DFT results

Task: estimate the DFT (r2SCAN) result for CaCrOTe (Pmn21) (remark: doubtful).
Answer: highest Gamma-point phonon wavenumber of the calculated cell 547.7 cm-1

Q: What does r2SCAN+SOC give for La4PdAg3 (P4/mmm)?
A: The DOS within ~0.2 eV of E_F is 0.919 states/eV per atom.

Q: What does hybrid DFT (HSE06) give for HfCu2 (P6/mmm) (+2.25% biaxial strain in the (0001) plane, other dimensions held) (remark: without LO-TO splitting)?
A: The ω_max(Γ) is 200 cm-1.

Q: What does PET-OMat-S (machine-learned potential) give for Ti7Ge (Pm-3) (on the lattice of V7Ge) (remark: without LO-TO splitting)?
A: The ω_max(Γ) is 335 cm-1.

Task: estimate the hybrid DFT (HSE06) result for AlB2-type TaB2 (P6/mmm) (-2% uniaxial strain along [11-20]).
Answer: DOS within ~0.2 eV of E_F 0.279 states/eV per atom, average v_F 10.41 10⁵ m/s, strain energy 6.671 meV per atom and uniaxial stress (+ tensile, − compressive) -12.22 GPa

Task: estimate the r2SCAN+D3(BJ) result for SrZrSi2O7 (C2).
Answer: static relative permittivity 11.3

Q: What does r2SCAN+D3(BJ)-ATM give for NbAuAl (Cmcm)?
A: The average volume per atom is 16.6 Å³ per atom.

Task: estimate the hybrid DFT (HSE06) result for LaScAuSi2 (I-4m2).
Answer: theoretical band-gap energy 0.00 eV

Q: What does DFT (r2SCAN) give for LiTlCl2 (Cmcm) (-1.5% biaxial strain in the (010) plane)?
A: The strain energy is 1.009 meV per atom and the average in-plane stress (tensile positive) is -0.426 GPa.

Q: What does PBEsol+DMFT give for WRu5 (P-62m)?
A: The max. long-lived d moment (PM state) is 0.107 Bohr magnetons, the maximum equal-time d-shell moment is 1.567 Bohr magnetons and the effective mass enhancement is 1.152.

Q: What does SCAN give for Be2SSe (P-4m2) (at 4.5 GPa)?
A: The theoretical E_g (direct) is 3.097 eV.

Q: What does DFT-PBEsol give for BiSO3F (P21/m)?
A: The E_form is -1.53 eV per atom.

Task: estimate the DFT-PBEsol result for Li2MgHgN2 (R3m).
Answer: bulk modulus K 94 GPa

Task: estimate the PBE0-1/3 result for BaSrInRh3O8 (R3m) (remark: doubtful: the cell and its end members may not have kept one structure).
Answer: alloy formation enthalpy from the R3m parent compounds Sr2InRh3O8 and Ba2InRh3O8 8.853 meV per atom

Q: What does GAM give for D022 VPd3 (I4/mmm)?
A: The DOS within ~0.2 eV of E_F is 1.127 states/eV per atom, the average v_F is 2.512 10⁵ m/s, the degree of spin polarisation around E_F is 44.12 % and the largest on-site spin moment is 1.896 Bohr magnetons.

Task: estimate the DFT (r2SCAN) result for Sn3P4 (P-43m).
Answer: electron effective mass 0.33 m_e

Q: What does PBEsol+SOC give for Ge2Sn3Si2C (Amm2)?
A: The theoretical band-gap energy is 0.00 eV.

Task: estimate the DFT-PBEsol result for TiPdGe (P-62m).
Answer: average volume per atom 15.2 Å³ per atom
As measured, TiPdGe (P-62m) has a volume of 15.52 Å³/atom (293 K, diffraction).

Q: What does DFT (r2SCAN) give for Cu3PS4 (Pmn21) (-1.5% biaxial strain in the (010) plane)?
A: The average volume per atom is 16.9 Å³ per atom.
In experiments on unstrained Cu3PS4 (Pmn21), the volume is 17.52 Å³/atom (diffraction).

Task: estimate the PBEsol+D4 result for Hg3Ga3TeSe2I3 (P31m).
Answer: G_VRH 14.51 GPa, isotropic Young's modulus in the Voigt–Reuss–Hill (VRH) scheme 36.97 GPa, highest Gamma-point phonon wavenumber of the calculated cell 261.1 cm-1, alloy formation enthalpy from the P3m1 parent compounds HgGaTeI and HgGaSeI -0.209 meV per atom and ν_VRH 0.274

Q: What does HSE03 give for CaYGaSi (Amm2)?
A: The DOS within ~0.2 eV of E_F is 0.501 states/eV per atom.

Task: estimate the hybrid DFT (HSE06) result for LiPtF6 (R-3) (remark: doubtful: it includes the strain energy of another functional's geometry).
Answer: E_form -1.53 eV per atom

Task: estimate the MS0 result for MoTiSe2Te2 (P2/m) (on the lattice of HfTiSe2Te2).
Answer: magnetization M 0.37 μB/atom

Q: What does PET-OMAD-S (machine-learned potential) give for Sc2AsSe (Pmmn)?
A: The E_form is -1.62 eV per atom.